First-principles data

CdAuCsSe₂ (#12), point defect Va_Au×, calculated in a cell of 30 atoms by HSE06 => calculated largest spacing between adjacent energy levels near the Fermi level 2.510 eV, calculated electronic gap between occupied and empty levels 0.000 eV, largest on-site spin moment 0.257 μ_B
PbBa₂B₆O₁₂ (#148), point defect Rb_Ba, substituted fraction x = 1/4 by HSE06 => calculated largest spacing between adjacent energy levels near the Fermi level 3.772 eV, calculated electronic gap between occupied and empty levels 1.093 eV, net spin magnetisation per cell 1 μ_B, largest on-site spin moment 0.237 μ_B
SnCs₂BrI₃ (#71), point defect Te_I (6-fold site), substituted fraction x = 1/15 by r²SCAN => calculated largest spacing between adjacent energy levels near the Fermi level 0.940 eV, calculated electronic gap between occupied and empty levels 0.000 eV
ordered Cd₂Sn₂.₅Ge₀.₅O₈ (#2), point defect Va_O× (site 7 of 8), calculated in a cell of 26 atoms by HSE06 => calculated largest spacing between adjacent energy levels near the Fermi level 1.190 eV, calculated electronic gap between occupied and empty levels 0.863 eV
WMn₃O₆ (#146), point defect Va_Mn× (site 2 of 3), calculated in a cell of 40 atoms by GW (G0W0@r2SCAN) => calculated largest spacing between adjacent energy levels near the Fermi level 3.038 eV, calculated electronic gap between occupied and empty levels 3.038 eV
HgZnS2 (P-4m2), Cd substituting for Hg, 1 in 8 by DD-RSH-CAM => calculated largest spacing between adjacent energy levels near the Fermi level 1.974 eV, calculated electronic gap between occupied and empty levels 1.974 eV
KPO₂H₂ (#15), point defect As_P, substituted fraction x = 1/4 by HISS => calculated largest spacing between adjacent energy levels near the Fermi level 7.377 eV, calculated electronic gap between occupied and empty levels 7.377 eV
ordered Sn₀.₁₈₇₅Si₀.₈₁₂₅ (#8), point defect Liᵢ×, calculated in a cell of 32 atoms by HSE06 => calculated largest spacing between adjacent energy levels near the Fermi level 0.660 eV, calculated electronic gap between occupied and empty levels 0.000 eV
NbTa₂K₃O₉ (#65), point defect Va_Ta×, calculated in a cell of 30 atoms by HSE06 (remark: doubtful: the run may have ended in a false, metastable or unconverged electronic or spin state) => calculated largest spacing between adjacent energy levels near the Fermi level 1.484 eV, calculated electronic gap between occupied and empty levels 0.000 eV
BiIn2SbTe6 (Cm) by mTASK => calculated largest spacing between adjacent energy levels near the Fermi level 0.398 eV, calculated electronic gap between occupied and empty levels 0.398 eV
W2MoS5Te (P3m1), P substituting for S (site 2 of 5), 1 in 20 by r2SCAN+D3(BJ) => calculated largest spacing between adjacent energy levels near the Fermi level 0.346 eV, calculated electronic gap between occupied and empty levels 0.000 eV
Ba2GeTe2F2 (P-4m2) by r2SCANh => calculated largest spacing between adjacent energy levels near the Fermi level 1.251 eV, calculated electronic gap between occupied and empty levels 1.251 eV
Cd2ZnSeTe2 (P3m1), Cl substituting for Se (next to 3 Cd and 1 Zn), 1 in 6 by HSE06 => calculated largest spacing between adjacent energy levels near the Fermi level 0.671 eV, calculated electronic gap between occupied and empty levels 0.000 eV
wolframite-type FeVO4 (P2/c), neutral O interstitial, 24-atom cell by HSE06 (remark: not the ground state; doubtful: the cell isn't fully relaxed) => calculated largest spacing between adjacent energy levels near the Fermi level 2.495 eV, calculated electronic gap between occupied and empty levels 2.495 eV, net spin magnetisation per cell 20 μ_B, largest on-site spin moment 4.082 μ_B [experiment: undoped FeVO4 (phase I, P-1): band gap = 2.1 eV]
CdHgZn6Te8 (Cm), neutral Zn interstitial, 32-atom cell by LDA => calculated largest spacing between adjacent energy levels near the Fermi level 0.342 eV, calculated electronic gap between occupied and empty levels 0.342 eV
CdSnO2 (P21/m), Tl substituting for Sn (site 1 of 2), 1 in 8 by HSE06+D3(BJ) => calculated largest spacing between adjacent energy levels near the Fermi level 1.272 eV, calculated electronic gap between occupied and empty levels 0.000 eV
ordered ZnSiP₀.₅As₁.₅ (#5), point defect In_Si, substituted fraction x = 1/12 by HSE06 => calculated largest spacing between adjacent energy levels near the Fermi level 1.727 eV, calculated electronic gap between occupied and empty levels 0.000 eV
CuAg₃O₂ (#166), point defect N_O, substituted fraction x = 1/8 by HSE06 => calculated largest spacing between adjacent energy levels near the Fermi level 1.033 eV, calculated electronic gap between occupied and empty levels 0.000 eV
BiAt (#12), point defect Pb_Bi (5-fold site), substituted fraction x = 1/12 by r2SCANh (remark: doubtful) => calculated largest spacing between adjacent energy levels near the Fermi level 0.437 eV, calculated electronic gap between occupied and empty levels 0.437 eV, net spin magnetisation per cell 1 μ_B
pyrite-type SnO₂, point defect Mo_Sn, doped with 25% molybdenum by PBEsol => calculated largest spacing between adjacent energy levels near the Fermi level 1.208 eV, calculated electronic gap between occupied and empty levels 0.000 eV [experiment: undoped SnO2 (P42/mnm): band gap = 3.64 eV]
RbO₄Br (#62) by r2SCAN+rVV10 => calculated largest spacing between adjacent energy levels near the Fermi level 4.445 eV, calculated electronic gap between occupied and empty levels 4.445 eV
AlAgTe₂ (#122), point defect In_Ag, substituted fraction x = 1/8 by PBEsol => calculated largest spacing between adjacent energy levels near the Fermi level 0.408 eV, calculated electronic gap between occupied and empty levels 0.000 eV [experiment: undoped AlAgTe2 (chalcopyrite, I-42d): band gap = 2.35 eV]
Zn6SSe2Te3 (Pm), neutral Se vacancy (site 1 of 2), 24-atom cell by LDA => calculated largest spacing between adjacent energy levels near the Fermi level 1.048 eV, calculated electronic gap between occupied and empty levels 1.048 eV
MgS₂O₇ (#2) by GW (G0W0@r2SCAN) => calculated largest spacing between adjacent energy levels near the Fermi level 9.719 eV, calculated electronic gap between occupied and empty levels 9.719 eV
2H-WSe₂ (#194), point defect Sb_Se, substituted fraction x = 1/16 by HSE06 (remark: doubtful: the k-mesh, or the interpolation on it, may be too coarse) => calculated largest spacing between adjacent energy levels near the Fermi level 1.263 eV [experiment: undoped WSe2 (2H, P63/mmc): band gap = 1.3 eV (time-resolved ARPES)]
graphite (C) (P63/mmc), Al substituting for C (site 1 of 2), 1 in 48 by HSE06 => calculated largest spacing between adjacent energy levels near the Fermi level 0.414 eV, calculated electronic gap between occupied and empty levels 0.000 eV [experiment: undoped C (graphite, P63/mmc): band gap = 0.0 eV (0 K)]
beta-Sr2SiO4 (P21/c), Ga substituting for Si, 1 in 4 by PBEsol => calculated largest spacing between adjacent energy levels near the Fermi level 3.699 eV, calculated electronic gap between occupied and empty levels 0.424 eV
VHf₂NaF₁₁ (#12) by r2SCANh => calculated largest spacing between adjacent energy levels near the Fermi level 5.396 eV, calculated electronic gap between occupied and empty levels 3.485 eV, largest on-site spin moment 2.448 μ_B
ilmenite-type SnCaO₃, point defect Gd_Ca, doped with 25% gadolinium by r2SCAN0 => calculated largest spacing between adjacent energy levels near the Fermi level 4.656 eV, calculated electronic gap between occupied and empty levels 0.000 eV [experiment: undoped SnCaO3 (R-3): band gap = 4.4 eV (powder, optical absorption)]
MoNa₃O₃F₃ (#146), point defect Va_Na× (site 3 of 3), calculated in a cell of 30 atoms by DD-r2SCANH (remark: doubtful: the result may owe much to the strain of another method's geometry) => calculated largest spacing between adjacent energy levels near the Fermi level 3.006 eV, calculated electronic gap between occupied and empty levels 2.093 eV
Ga7AlAs8 (Cmm2) by mTASK => calculated largest spacing between adjacent energy levels near the Fermi level 1.792 eV, calculated electronic gap between occupied and empty levels 1.792 eV
ZrTeSe4 (P2/m) by SCAN+rVV10 => calculated largest spacing between adjacent energy levels near the Fermi level 0.906 eV, calculated electronic gap between occupied and empty levels 0.906 eV